DFT results

With DFT-HSE06, we obtain for N2SrTi [P4/nmm, no. 129] a theoretical direct gap E_g^dir of 1.99 eV, a ρ of 4.72 g cm⁻³ and an energy relative to competing phases of -147 meV/atom. Measurements on it find a band gap of 1.63 eV (polycrystal, optical absorption edge).
With r2SCAN0, we obtain for CsF6LiSi [P3m1, no. 156] a V/N of 18.3 Å^3/atom.
With DFT-r2SCAN, we obtain for Bi2BrO4Yb [P4/mmm, no. 123] a heat of formation of -2.04 eV atom⁻¹.
With r2SCAN+rVV10, we obtain for AsMn2TeTl [Ama2, no. 40] a V/N of 26.9 Å^3/atom.